compound; space group; case; method; remark; result; experiment
L12 AuAg3; -; -; PBE; -; formation energy -0.05 eV/atom; -
CrMoN2; Cm; -; PBE; doubtful: it includes the strain energy of another functional's geometry; formation energy -0.62 eV/atom; -
B1 cesium fluoride; -; -; HSE06; -; calculated band gap 7.38 eV; band gap 9.8 eV (rock salt, mostly low-temperature values)
KYSn2O6; Fm-3m; -; SCAN; -; energy relative to the Amm2 structure 162.9 meV/atom; -
TaSn2ReS8; P2/m; -; r²SCAN+D3(BJ); -; formation energy -0.63 eV/atom; -
ordered AlSe0.5S0.5; P-6m2; -; SevenNet-0+D3(BJ) (machine-learned potential); -; "shear modulus (Hill average) 13.24 GPa; Young's modulus (Hill average) 32.66 GPa; elastic constant C11 67.42 GPa; elastic constant C12 22.34 GPa; elastic constant C13 -1.57 GPa; elastic constant C33 32.38 GPa"; -
Li2CoMn3O8; R3m; +1% (0001) biaxial strain; BLYP+U; -; largest spin moment on one atom 2.995 μB; -
TiSnS4; Cmmm; -; PET-OMat-S (machine-learned potential); -; formation energy -0.68 eV/atom; -
LiGaGe-type lithium zinc antimonide; -; 1.5 GPa; r²SCAN+rVV10; -; volume 19.5 Å³/atom; -
TiNbCo4; F-43m; -; LDA; -; magnetic moment 0.00 μB/atom; -
Ba3ZrTi2O9; Pmm2; -; SevenNet-0 (machine-learned potential); -; volume 14.2 Å³/atom; -
VMnO3; R32; -; PBE; -; magnetic moment 1.20 μB/atom; -
TaGe2 (tantalum digermanide); I4/mmm; -; PW91; -; "density of states within about 0.2 eV of the Fermi level 0.287 states/eV per atom; mean Fermi velocity 7.695 10⁵ m/s"; -
antiferrodistortive ETO; -; -1.2% (001) biaxial strain; MACE-MPA-0 (machine-learned potential); -; volume 12.0 Å³/atom; unstrained EuTiO3 (Pm-3m): volume 11.91 Å³/atom (diffraction)
α-Ga4GeO8; C2/m; applied [010]–[001] shear of +6.75%; r2SCAN; -; "mean distance to the nearest neighbour 1.849 Å; shortest distance from O to its first shell of neighbours 1.820 Å; longest distance from O to its first shell of neighbours 2.115 Å"; -
ordered W0.5Mo0.5SeTe; P3m1; 0.5 GPa; optB88-vdW; -; electron effective mass 0.47 m_e; -
VOBr (vanadium(III) oxybromide); -; 2D form, constrained to the TiOBr lattice; r²SCAN+rVV10; -; electron affinity 5.49 eV; -
rock-salt hafnium mononitride; -; -; r2SCAN; -; bulk modulus 292 GPa; bulk modulus 306 GPa (rock salt)
Cd7S4Se3; R3m; -; PBEsol+D3(BJ); -; formation energy -0.59 eV/atom; -
ordered Sn0.5Si0.25Ge0.25O2; Immm; -; MACE-MPA-0 (machine-learned potential); -; energy relative to the Imm2 order 3.397 meV/atom; -
TiMo3C4; P3m1; -; PBE; doubtful: it includes the strain energy of another functional's geometry; formation energy 0.02 eV/atom; -
cubic SrZrO3; Pm-3m; -; PBEsol; without LO-TO splitting; highest zone-center phonon 570 cm-1; -
Ba2TiVS6; P-3m1; +1% (0001) biaxial strain; SevenNet-0 (machine-learned potential); -; "energy relative to the unstrained cell 1.124 meV/atom; mean in-plane stress, positive in tension 0.757 GPa"; -
BaCdAsF; P4/nmm; +2% uniaxial strain along [001]; r2SCAN; -; "hole mass (harmonic mean over directions) 0.421 m_e; energy relative to the unstrained cell 1.182 meV/atom; uniaxial stress, positive in tension 0.866 GPa"; -